Computed values

Experiment gives CaAl2O4 (P21/c) at ambient pressure a density of 2.981 g/cm³ (298 K). Experiment gives CaAl2O4 (Pnma) a = 8.92, b = 2.871, c = 10.316 Å (powder, X-ray diffraction, on the paper's own axes). r2SCAN meta-GGA gives calcium ferrite-type CaAl2O4 (at a pressure of 4 GPa) an a-axis lattice constant of 8.852 Å, a lattice parameter b of 2.851 Å, a c-axis length of 10.26 Å, a ρ of 4.053 g/cc, a mean distance to the closest neighbouring atom of 1.962 Å and a shortest center-to-vertex distance in the O coordination polyhedron of 1.881 Å. Experimentally, GeS2 (I-42d) at ambient pressure has a volume of 22.88 Å³/atom (diffraction). rVV10 gives GeS2 [P42/nmc] (at 1 GPa) an average volume per atom of 22.0 Å^3/atom.